Task: estimate the DFT (LDA) result for SnCa (#63).
Answer: N(E) within ~0.2 eV of E_F 0.475 states/eV per atom and average v_F 4.510 10⁵ m/s

Task: estimate the PBE+D3(BJ) result for Fe2SeTe (P4/nmm) (+1% uniaxial strain along [110]).
Answer: lattice parameter a 3.566 Å, c-axis lattice parameter 11.90 Å, density ρ 6.981 g/cm^3, avg. NN distance r_NN 2.430 Å, smallest first-neighbour distance of iron 2.387 Å and longest Fe–X distance (X = first-shell neighbor) 2.560 Å

Task: estimate the PBEsol+U result for CuCrS2 (R3m) (+1% biaxial strain in the (0001) plane).
Answer: total magnetic moment per atom 0.75 Bohr magnetons per atom

Q: What does DFT-PBE give for bcc Fe (Im-3m)?
A: The N(E) within ~0.2 eV of E_F is 0.961 states/eV per atom, the average v_F is 3.951 10⁵ m/s, the spin polarization near the Fermi level is 47.38 %, the largest single-site spin moment (m_max) is 2.236 μ_B, the isotropically averaged Drude plasma energy is 6.596 eV and the ρ × λ (directional average) is 5.542 10⁻¹⁶ Ω m².
Measurements on Fe (Im-3m) find an ordered moment of 2.175 μB (α, for Fe, 300 K, spin moment) and a plasma energy of 4.1 eV.

Q: What does revTPSS give for Pt (Fm-3m) (at 3 GPa)?
A: The N(E) within ~0.2 eV of E_F is 1.725 states/eV per atom, the average v_F is 4.429 10⁵ m/s, the isotropically averaged Drude plasma energy is 8.964 eV and the ρ × λ (directional average) is 3.493 10⁻¹⁶ Ω m².
When Pt (fcc, Fm-3m) at ambient pressure is measured, the plasma energy is 5.15 eV (optical).

Task: estimate the Vashishta (force field) result for 2H-silicon carbide (#186) (under biaxial strain of +1.5% in the (0001) plane).
Answer: volume 10.4 Å³/atom
Experimentally, unstrained SiC (P63mc) has a volume of 10.34 Å³/atom (diffraction).

Q: What does PET-OMat-S (machine-learned potential) give for CuSbS2 (copper antimony disulfide) (#156)?
A: The volume is 22.5 Å³/atom.
Measurements on CuSbS2 (Pnma) find a volume of 20.70 Å³/atom (diffraction).

Task: estimate the HSEsol result for a freestanding sheet of PbSe (lead selenide) (+1.2% in-plane biaxial strain).
Answer: ionization potential (IP) 5.10 eV

Q: What does PBE0@PBE give for W4Se7Te (#156) (+3% biaxial strain in (0001), no Poisson relaxation)?
A: The computed direct band gap is 2.034 eV.

Q: What does DFT (LDA) give for Al2GaN3 (#156) (P3m1 ordered phase, 33% dissimilar pairs)?
A: The density ρ is 4.346 g/cm^3, the avg. NN distance r_NN is 1.892 Å, the lattice parameter a is 3.114 Å and the c-axis lattice parameter is 15.08 Å.

Task: estimate the LAK result for PdCrOSe (#8).
Answer: total magnetic moment per atom 0.00 Bohr magnetons per atom

Task: estimate the vdW-DF-cx result for Sn3SiO8 (#148) (+1% strain applied along the [11-20] axis).
Answer: E_strain 0.975 meV per atom and axial stress under uniaxial loading (tensile positive) 2.961 GPa

Task: estimate the PBE+U result for RhMnCu3O5 (#10).
Answer: lattice parameter a 4.228 Å, b-axis length 5.301 Å, c-axis lattice parameter 10.65 Å and cell angle beta (conventional cell) 100.2 °

Q: What does PBE0@PBE give for WN2 (tungsten dinitride) (#194) (+2.4% strain applied along the [0001] axis)?
A: The computed E_gap is 2.31 eV.

Q: What does DFT-PBEsol give for Ni2CoFe (#166)?
A: The total magnetic moment per atom is 1.34 Bohr magnetons per atom.

Task: estimate the DFT-PBEsol result for paraelectric lithium niobate (#167).
Answer: m_h* (harmonic average over directions) 1.763 m_0

Task: estimate the DFT-PBEsol result for Al2GaScN4 (#6) (under biaxial strain of +4.5% in the (010) plane).
Answer: E_strain 48.67 meV per atom and average in-plane stress (σ_xx + σ_yy)/2 (tensile > 0) 14.59 GPa

Task: estimate the rev-vdW-DF2 result for In5ScN6 (Cm).
Answer: m_h* (harmonic average over directions) 0.251 m_0

Q: What does WC give for Ni2Ge (dinickel germanide) (#194) (under biaxial strain of +2% in the (0001) plane)?
A: The volume is 11.9 Å³/atom.

Task: estimate the DFT-PBEsol result for ZrHfC2O8 (#119) (under an applied pressure of 1.5 GPa) (remark: doubtful: the k-points may have missed a band edge, or a crossing of bands).
Answer: m_h* (harmonic average over directions) 2.132 m_0

Task: estimate the HSE06@PBE result for MgI2O6 (#4) (+2.25% [010]/[001] shear strain).
Answer: computed direct band gap 4.873 eV

Task: estimate the MACE-MPA-0 (machine-learned potential) result for IrCo2Al (Immm) (-1% uniaxial strain along [100]).
Answer: volume 12.5 Å³/atom

Q: What does DFT-PBEsol give for Zn2PdLi (#225) (under an applied pressure of 5 GPa)?
A: The stiffness matrix element C44 is 82.47 GPa and the Poisson's ratio (Voigt–Reuss–Hill average) is 0.382.

Q: What does PET-MAD-S 1.6 (machine-learned potential) give for Al2PAs (#160) (under biaxial strain of -2.4% in the (0001) plane) (remark: without LO-TO splitting)?
A: The ω_max(Γ) is 432 1/cm.